Calculated properties

Q: What does rev-vdW-DF2 give for triclinic Zr3SnSe6Te2 (P1, triclinic) (at 1 GPa)?
A: The volume per atom is 26.9 Å³ per atom.

Q: What does CHGNet 0.3.0 (machine-learned potential) give for rutile-type RuO2?
A: The volume per atom is 10.8 Å³ per atom.
Experiment gives RuO2 (P42/mnm) a volume of 10.46 Å³/atom (diffraction).

Task: estimate the DFT (PBEsol) result for orthorhombic Ta3Co4Ge4 (Immm, orthorhombic).
Answer: volume per atom 13.5 Å³ per atom

Task: estimate the DFT (r2SCAN) result for NaZnSb (P4/nmm) (-1.5% biaxial strain in the (001) plane).
Answer: volume per atom 23.8 Å³ per atom
Experimentally, unstrained NaZnSb (P4/nmm) has a volume of 24.61 Å³/atom (diffraction).